First-principles data

1. CsAu in No. 62: r2SCAN+rVV10 magnetic moment 0.00 μB/atom
2. KNiO in No. 139: DFT-r2SCAN maximum local magnetic moment 0.85 Bohr magnetons, magnetization 0.20 T, energy change from FM to the most stable non-FM ordering -2 meV per magnetic atom
3. YPS in No. 129: DFT-r2SCAN computed band-gap energy 0.00 eV
4. ZnIn2At4 in No. 4: r2SCAN+rVV10 ρ_calc 6.69 g/cc, energy relative to competing phases 19 meV atom⁻¹
5. Na3LiGe2O6 in No. 12, compare: mixture: BEEF-vdW against the same mixture BEEF-vdW energy relative to the mixture of competing phases 70 meV atom⁻¹
6. K2NaAlH5 in No. 8: DFT-r2SCAN ρ_calc 1.65 g/cc, energy relative to competing phases 30 meV atom⁻¹, cohesive energy 2.29 eV/atom
7. Li4Fe3CrO8 in R-3m: r2SCAN+U mean atomic volume 9.0 Å3/atom
8. AgTe in No. 63: DFT-r2SCAN magnetic moment 0.00 μB/atom
9. Co3MnF12 in No. 2: DFT-HSE06 mean atomic volume 13.0 Å3/atom
10. NaClF2 in No. 152: DFT-HSE06 computed band-gap energy 4.51 eV
11. Ca2FeO3 in C2/m: r2SCAN+U ρ_calc 4.09 g/cc
12. ReAlSi in No. 107: DFT-PBE ρ_calc 9.72 g/cc, energy relative to competing phases -97 meV atom⁻¹, cohesive energy 5.74 eV/atom
13. TlAl3Te5 in No. 11: r2SCAN+rVV10 ρ_calc 5.13 g/cc, energy relative to competing phases 75 meV atom⁻¹, cohesive energy 3.36 eV/atom
14. PBrCl4 in No. 215: rev-vdW-DF2 ρ_calc 2.18 g/cc, energy relative to competing phases 23 meV atom⁻¹
15. Ba2Lu2ZrO7 in No. 12: DFT-HSE06 magnetic moment 0.00 μB/atom
16. BaSrVO4 in I4mm: r2SCAN+U magnetic moment 0.00 μB/atom
17. Li3NiMn2F12 in I41md: DFT-HSE06 magnetic moment 0.17 μB/atom
18. Cs3Au3Sb2 in Cmme: DFT-r2SCAN mean atomic volume 40.3 Å3/atom
19. TaRhAs in No. 62: DFT-r2SCAN Rh d-band centre (occupied states only) -3.60 eV
20. LuOI in P4/nmm: r2SCANh mean atomic volume 23.6 Å3/atom [experiment: volume = 22.80 Å³/atom (293 K, diffraction)]
21. Co9P in No. 63: DFT-r2SCAN maximum local magnetic moment 2.02 Bohr magnetons, magnetization 1.61 T, abs(P(E_F)) 58 %, energy change from FM to the most stable non-FM ordering 108.7 meV per magnetic atom
22. CuMn3Cr4O12 in No. 44: DFT-r2SCAN ρ_calc 5.34 g/cc, energy relative to competing phases 110 meV atom⁻¹, cohesive energy 5.10 eV/atom, DOS(E_F) 0.41 per eV per atom
23. TiBe2Zn in No. 166: DFT-PBEsol mean atomic volume 11.5 Å3/atom
24. Cs2PoBr6 in No. 225: DFT-HSE06 computed band-gap energy 3.16 eV
25. AgLaF4 in No. 140: DFT-r2SCAN mean atomic volume 16.0 Å3/atom
26. ZrMn2FePt4 in I4/mmm: DFT-r2SCAN ρ_calc 14.06 g/cc, energy relative to competing phases 49 meV atom⁻¹, cohesive energy 5.71 eV/atom, DOS(E_F) 0.36 per eV per atom
27. Ni2MnIn in No. 139: DFT-r2SCAN bulk modulus 141 GPa
28. MnSO4 in No. 121: r2SCAN+U magnetic moment 0.00 μB/atom
29. KHgInO3 in No. 2: DFT-r2SCAN magnetic moment 0.00 μB/atom
30. SbAsO3 in No. 14: DFT-PBE computed smallest direct gap 3.69 eV
31. MnVO3 in No. 148: DFT-PBE mean atomic volume 10.3 Å3/atom
32. Sr4Ni2V2O11 in No. 166: r2SCAN+U magnetic moment 0.00 μB/atom